Simulation summary

Al2 N1 P1 (Pmn21, No. 31), (001) biaxial strain, ε = +3%; r²SCAN0; theoretical minimum vertical band gap: 1.926 eV
ordered Zr0.5Ti0.5Ta2Mo3 (C2/m, No. 12); optB88-vdW; theoretical bandgap energy: 0.0 eV
Au2 Ba1 P4 (Fddd, No. 70), (010) biaxial strain, ε = +2%; DFT-PBEsol; strain-induced change in total energy: 2.798 meV atom⁻¹; average in-plane stress (tensile positive): 1.008 GPa
Mn (manganese) (R-3m, No. 166), (0001) biaxial strain, ε = +1%; MEAM (force field) (remark: without LO-TO splitting); highest optical phonon frequency at Γ: 212 cm⁻¹
As1 Ga2 N1 (R3m, No. 160); mBEEF; near-Fermi-level density of states (DOS, window half-width ≈ 0.2 eV): 0.113 states/eV per atom
Ga1 Si1 Sr1 (Pmmm, No. 47); optB88-vdW; near-Fermi-level density of states (DOS, window half-width ≈ 0.2 eV): 0.390 states/eV per atom
Mo1 Si2 Ti3 (P-3m1, No. 164), with the lattice vectors of Ti3MoAl2; vdW-DF-cx; near-Fermi-level density of states (DOS, window half-width ≈ 0.2 eV): 0.820 states/eV per atom
TiNbV4 (F-43m); DFT-PBEsol; Poisson's ratio (Voigt–Reuss–Hill average): 0.445; longitudinal sound velocity v_l (polycrystalline): 5.602 km/s; transverse sound velocity v_t of the polycrystalline aggregate: 1.759 km/s; Debye temperature from elastic wave velocities: 244.6 K
C2 Ge2 Sn1 Ta5 (R3m, No. 160); DFT-r2SCAN; volume per atom: 18 Å³/atom
Sr3V2O8 (strontium orthovanadate) (R-3m, No. 166); DFT-PBEsol; formation enthalpy: -2.9 eV per atom
Cl6 In1 Lu1 Tl2 (R3, No. 146); DFT-PBEsol; compression modulus: 17 GPa
ordered In0.75Ga0.25P0.25Sb0.75 (Amm2, No. 38); DFT (LDA); volume per atom: 30 Å³/atom
ordered Y2Hf0.5Zr0.5Zn3 (C2/m, No. 12); r²SCAN+SOC; volume per atom: 21 Å³/atom
F6 Na1 Rh1 (R-3, No. 148), (0001)-plane biaxial strain: -2.4%, cell clamped out of plane; SevenNet-0 (machine-learned potential) (remark: doubtful: it relaxed to a cell whose proportions differ from the given one's by over 8%); minimum optical phonon frequency ω_min at the Γ point (imaginary modes negative): 51.12 cm⁻¹
Ag3 Ga1 In2 Pd3 Pt3 (Cmm2, No. 35); PET-OMat-S (machine-learned potential); volume per atom: 17 Å³/atom
Ir2 Mo1 Ti3 (Cmmm, No. 65); DFT-r2SCAN; volume per atom: 15 Å³/atom
Mg2 Sn2 Sr1 (I4/mmm, No. 139), -1.2% uniaxial strain parallel to [110]; DFT-PBEsol; volume per atom: 27 Å³/atom
Ag2 V3 (I4/mmm, No. 139); PET-OMat-S (machine-learned potential); volume per atom: 15 Å³/atom
SnS2 (tin disulfide) (Fd-3m, No. 227), -3.6% uniaxial strain parallel to [001]; DFT (LDA); minimum optical phonon frequency ω_min at the Γ point (imaginary modes negative): 57.28 cm⁻¹
C2 F6 O6 S1 Se1 Zn1 (R3, No. 146); HSE06+D3(BJ); hole effective mass (harmonic mean over directions): 2.740 m_0; Voigt–Reuss–Hill shear modulus: 8.54 GPa; Young's modulus E in the Hill approximation: 21.13 GPa; highest Γ-point phonon frequency of the simulation cell: 1252 cm⁻¹; enthalpy of mixing ΔH_mix from the R-3 end members ZnS2C2O6F6 and ZnSe2C2O6F6: 1.058 meV atom⁻¹; Poisson's ratio (Voigt–Reuss–Hill average): 0.238
MgCrO4 (magnesium chromate) (Cmcm, No. 63), with the lattice vectors of MgMoO4; DFT-r2SCAN; average nearest-neighbor distance: 1.734 Å; average distance from the Cr site to its 4 nearest neighbors: 1.668 Å
Cu3 Rh1 (P-6m2, No. 187); HISS+SOC; volume per atom: 13 Å³/atom
Mg1 P4 W1 Zn2 (I-42m, No. 121); DFT-PBEsol; volume per atom: 21 Å³/atom
PdSb2 (palladium diantimonide) (Pnnm, No. 58); SCAN; volume per atom: 23 Å³/atom [measured: PdSb2 (Pa-3): volume 22.51 Å³/atom (diffraction)]